DFT results

Crystal & Space group & Case & Theory & Remark & Result & experiment \\
\hline
MgLa2O4 (magnesium lanthanum oxide) & Cmce, No. 64 & copper on the magnesium site (Cu_{Mg}), 1 out of 4 & vdW-DF-cx & - & cell spin magnetic moment 1 μB; largest local magnetic moment (spin contribution) 0.557 μB & - \\
alpha-CaB2H8 & Fddd & neutral B vacancy, 44-atom cell, from the pure elements & GGA-PBEsol & - & defect formation enthalpy ΔHf 2.8 eV & - \\
SrZn4Ge3 (strontium zinc germanide) & P4/mmm, No. 123 & neutral strontium monovacancy (V_{Sr}), relative to the pure elements, supercell of 32 atoms & r2SCAN meta-GGA & - & defect formation enthalpy ΔHf 2.8 eV & - \\
MoCoGe (molybdenum cobalt germanide) & Pnma, No. 62 & (001) surface plane, 10.4 Å slab & HSE06 hybrid DFT & - & DOS near EF (about ±0.2 eV) 0.603 states/eV per atom & - \\
zinc-blende ZnS & F-43m & - & LAK & - & calculated largest Eg near the Fermi energy 3.107 eV; calculated E_LUMO − E_HOMO 3.107 eV & band gap 3.7 eV (295 K, optical transmission) \\
Zr2WCr2Mo intermetallic & C2/m, No. 12 & - & DFT-LDA & doubtful: it includes the strain energy of another functional's geometry & formation energy per atom 0.0 eV atom⁻¹ & - \\
Hf2Zr3Se4Te6 & Cm, No. 8 & 2D sheet, number of layers: 1 & rVV10 & - & cleavage energy 0.4 J/m^2 & - \\
FeSi-type RuSi & P213 & Pt substituting for Ru, 1 in 16 & r2SCAN meta-GGA & - & unit-cell parameter a 4.717 angstrom; average nearest-neighbor distance at the 13-coordinate dopant site 2.726 angstrom; change in average atomic volume 0.571 % & - \\
MgSc2Ir & Fm-3m & (110) surface, 7.0 Å film & r2SCAN meta-GGA & - & surface energy per unit area 1.4 J/m^2 & - \\
Ta3TiVC5 (tantalum titanium vanadium carbide) & R3m, No. 160 & - & GGA-PBEsol & - & DOS near EF (about ±0.4 eV) 0.351 states/eV per atom & - \\
TiNiCuAl intermetallic & F-43m, No. 216 & (110) surface plane, 6.2 Å slab & DFT-LDA & - & DOS near EF (about ±0.2 eV) 0.882 states/eV per atom & - \\
PbSnSSe(11-20) & R3m, No. 160 & 6.3 Å slab & r2SCAN meta-GGA & doubtful: the cells may differ in a second way, such as a distortion that only some of them made, so their differences needn't come from the stated change & surface energy per unit area 0.4 J/m^2 & - \\
Y2CuAgSe4 (yttrium copper silver selenide) & Pm, No. 6 & - & WC & - & average electron effective mass 0.53 mₑ & - \\
TaAlB (tantalum aluminum boride) & C2/c, No. 15 & chlorine on the boron site (Cl_{B}), 1 out of 10 & MACE-MPA-0 (machine-learned potential) & - & substitution energy E_sub 5.3 eV & - \\
Ga2Si2O7 & P21/c, No. 14 & - & GGA-PBEsol & doubtful & hole eff. mass (directional harmonic avg.) 4.548 mₑ & - \\
MgPdF4 (magnesium palladium fluoride) & - & thin (010)-oriented layer, ~13 Å thick ({110} of the parent tetragonal lattice) & HSE06 hybrid DFT & - & vacuum work function 6.1 eV & - \\